First-principles data

According to DFT (r2SCAN), ScAl (R-3m) has a calculated density of 3.05 g/cc, an energy relative to the most stable decomposition products of 68 meV atom⁻¹, a cohesive energy of 4.22 eV per atom and an electronic density of states at the Fermi level N(EF) of 0.91 per eV per atom.
According to hybrid DFT (HSE06), NiAs-type MgSe has a computed Eg (direct) of 3.42 eV. Experimentally, MgSe (zinc blende, F-43m) has a band gap of 4.05 eV (300 K).
According to r2SCAN+rVV10, Ti12GeW2O32 (C2) has a calculated density of 5.17 g/cc, an energy relative to the most stable decomposition products of 33 meV atom⁻¹ and a cohesive energy of 6.71 eV per atom.
At the r2SCAN+rVV10 level, ScMoB4 (Pbam) shows a V/N of 10 Å³/atom.
At the DFT (r2SCAN) level, NaMg2Ti2Nb6N11 (R-3m) shows a bulk modulus K of 238 GPa.
At the DFT (r2SCAN) level, the (100) surface of Ga9Ge2SiBiAs5 (C2) shows a surface energy of 0.5 J/m2.
At the DFT (r2SCAN) level, NiPd15BeBi7 (P1) shows a bulk modulus K of 114 GPa.
At the r2SCAN+rVV10 level, AlV2Se4 (P2_1/m) shows a largest atom-resolved magnetic moment of 2.22 μ_B, a magnetic polarization J of 0.00 T, a magnitude of the spin polarization at the Fermi level of 0.00 % and a magnetic energy difference ΔE = E_other − EFM (lowest-energy other order) of -26 meV per magnetic atom.
According to DFT (r2SCAN), a (10-12)-oriented Mn2FeRh3 surface (P-3m1) has a surface energy of 2.2 J/m2.
According to DFT (r2SCAN), elpasolite Rb2NaGaF6 has a V/N of 15 Å³/atom.
According to DFT (r2SCAN), Cr2SnF8 (P-1) has a shear modulus μ of 20 GPa and a Young modulus of 47 GPa.
At the DFT (r2SCAN) level, a (101)-oriented Ru3OsGeSi3 surface (P2_1) (remark: may be polar) shows a surface energy of 2.2 J/m2.
At the DFT (r2SCAN) level, CaNb2O6 (P2_1/c) shows a V/N of 12 Å³/atom. When CaNb2O6 (Pbcn) is measured, the volume is 12.41 Å³/atom (diffraction).
According to DFT (r2SCAN), a (113)-oriented BaLaPd4Si4 surface (P4/mmm) (remark: perhaps lowered by a distortion) has a surface energy of 1.0 J/m2.
At the DFT (r2SCAN) level, Zr2Mn2FeSi (Cmcm) shows a V/N of 15 Å³/atom.
At the DFT (r2SCAN) level, Ca8AuB5N10 (P4/mmm) shows a bulk modulus K of 71 GPa.
According to DFT (r2SCAN), Zr2Re7N14 (Amm2) has a formation energy of -0.5 eV per atom.
At the hybrid DFT (HSE06) level, BaSn2O5 (Cmcm) shows a computed E_gap of 3.1 eV.
According to r2SCANh, Cu12Cd6Sb2Si5Te11S12 (P1) has a computed E_gap of 0.3 eV.
At the DFT (r2SCAN) level, Pb3InRu4O14 (C2) (no spin) shows a formation energy of -1.2 eV per atom.
At the DFT (r2SCAN) level, Fe10Pd17Al3 (C2) shows a formation energy of -0.3 eV per atom.
At the DFT (r2SCAN) level, EuGe26Si26Se (R3m) shows a V/N of 22 Å³/atom.
According to hybrid DFT (HSE06), Cs6Rb8Si4Te3F24 (R-3m) has a computed Eg (direct) of 3.38 eV and a bandgap calculated with spin–orbit coupling (SOC) of 2.97 eV.
According to RPBE, a (110)-oriented α-W surface has an Ead of O using RPBE of -1.46 eV.
According to DFT (r2SCAN), a (011)-oriented SrRhAl4 surface (Cmcm) has an E_vac − EF of 3.4 eV.
At the DFT (r2SCAN) level, a (101)-oriented Ba2WO5 surface (Pnma) shows a surface energy of 0.5 J/m2.
At the r2SCAN+rVV10 level, a (02-21)-oriented TlBO2 surface (R-3c) shows a surface energy of 0.3 J/m2.
According to hybrid DFT (HSE06), Ru2TeS3 (R3) has a computed E_gap of 1.3 eV.
At the the study of doping limits (r2SCAN+rVV10, against HSE06's band edges) level, HfSeS (P-3m1) shows an n-type doping limit below the conduction band minimum of -0.85 eV.
At the hybrid DFT (HSE06) level, Sr4Bi3Mn7AlO24 (R3) shows a formation energy of -1.9 eV per atom.
According to r2SCAN+U, ZnCr2O4 (Fd-3m) has a formation energy of -2.3 eV per atom. In experiments on ZnCr2O4 (Fd-3m), the formation enthalpy is -2.2921 eV/atom (298 K).
At the r2SCAN, harmonic level, Hf19C12Te5 (P-62m) shows a min. optical phonon freq. at Γ (DFT-r2SCAN, neg. if imag.) of 37 1/cm, a r2SCAN wavenumber of the highest optical mode at Γ excluding the non-analytical term of 602 1/cm, a lowest wavenumber of the cell-doubling phonons calculated with r2SCAN (negative if imaginary) of 15 1/cm, a r²SCAN minimum phonon frequency (negative if imaginary, otherwise set to 0) of 0 1/cm, a maximum phonon frequency (r2SCAN) of 614 1/cm and an avg. phonon freq. (DFT, r2SCAN) of 276 1/cm.